[DFT (LDA)] Ge1 Ni3 Pt1 Si3 (#6), +2.4% biaxial strain in the (010) plane: density of states within about 0.2 eV of the Fermi level = 0.348 states/eV per atom
[DFT-r2SCAN] C1 Ge3 Si3 Zr1 (#25): density of states within about 0.2 eV of the Fermi level = 0.108 states/eV per atom
[LAK] Ta4CN3 (Cmmm): density of states within about 0.2 eV of the Fermi level = 0.306 states/eV per atom
[DFT-PBE] CoCu (P3m1), -1.5% biaxial strain in the (0001) plane: density of states within about 0.2 eV of the Fermi level = 0.688 states/eV per atom, spin polarisation near the Fermi level = -51.50 %, largest spin moment on one atom = 1.621 μB, energy relative to the unstrained cell = 6.633 meV/atom, mean in-plane stress, positive in tension = -6.185 GPa
[DFT-r2SCAN] Co1 Ge1 Ni1 Si1 (#25), -3% biaxial strain in the (100) plane (remark: doubtful: the average over energy may be far from the value at the Fermi level itself, and can even change the other way): density of states within about 0.2 eV of the Fermi level = 0.529 states/eV per atom
[DFT-r2SCAN] Co6 Ta1 W1 (#187): density of states within about 0.2 eV of the Fermi level = 0.435 states/eV per atom, spin polarisation near the Fermi level = -30.16 %, largest spin moment on one atom = 0.737 μB
[PBE+D3(BJ)] S2 Se2 V1 W1 (#156), on the lattice of TaWS2Se2: density of states within about 0.2 eV of the Fermi level = 0.266 states/eV per atom, spin polarisation near the Fermi level = -49.41 %, largest spin moment on one atom = 0.785 μB
[PBEsol+D3] Ag1 Al1 (#166): density of states within about 0.2 eV of the Fermi level = 0.348 states/eV per atom, mean Fermi velocity = 9.118 10⁵ m/s
[vdW-DF-cx] Co1 Fe1 Ga2 (#26): density of states within about 0.2 eV of the Fermi level = 0.855 states/eV per atom, spin polarisation near the Fermi level = -50.79 %, largest spin moment on one atom = 2.055 μB
[DFT (LDA)] Ir1 Ni2 Si4 Ti1 (#6), on the lattice of TiIrPd2Si4: density of states within about 0.2 eV of the Fermi level = 0.352 states/eV per atom
[DFT-PBE] Co1 In1 Nb2 S2 (#6), +3% biaxial strain in the (001) plane, other dimensions held: density of states within about 0.2 eV of the Fermi level = 0.542 states/eV per atom, energy relative to the unstrained cell = 22.31 meV/atom, mean in-plane stress, positive in tension = 6.743 GPa
[WC] Mn1 Zn1 (#221), on the lattice of AgZn: density of states within about 0.2 eV of the Fermi level = 0.818 states/eV per atom, mean Fermi velocity = 3.579 10⁵ m/s, spin polarisation near the Fermi level = -48.44 %, largest spin moment on one atom = 3.456 μB [lab value: unstrained Mn0.50Zn0.50 (alloy, β1, CsCl type, Pm-3m): ordered moment = 3.4 μB (for Mn, canted, total Mn moment, neutron diffraction)]
[DFT-PBE] MnFePtNi5 (Pmm2): density of states within about 0.2 eV of the Fermi level = 0.757 states/eV per atom, spin polarisation near the Fermi level = -25.80 %, largest spin moment on one atom = 3.288 μB
[PBE+D3(BJ)] Se2 Ta1 (#166): density of states within about 0.2 eV of the Fermi level = 0.523 states/eV per atom, mean Fermi velocity = 5.318 10⁵ m/s, Drude plasma energy (mean over directions) = 4.474 eV, Drude plasma energy (in the basal plane) = 5.234 eV, resistivity times mean free path, ρλ (mean over directions) = 14.30 10⁻¹⁶ Ω m², resistivity times mean free path, ρλ (in the basal plane) = 10.75 10⁻¹⁶ Ω m² [lab value: Se2 Ta1 (P63/mmc): plasma energy = 0.746 eV (along c, from the spectral weight below 2,000 cm⁻¹, by infrared reflectivity, on a single crystal), plasma energy = 0.746 eV (single crystal, along c, polarised reflectivity)]
[rev-vdW-DF2] B2 N1 Sb1 (#187), on the lattice of B2NAs: density of states within about 0.2 eV of the Fermi level = 0.088 states/eV per atom
[DFT-PBEsol] C3 Ge1 Sn4 (#156), -1.5% biaxial strain in the (11-20) plane: density of states within about 0.2 eV of the Fermi level = 0.220 states/eV per atom, energy relative to the unstrained cell = 3.828 meV/atom, mean in-plane stress, positive in tension = -2.182 GPa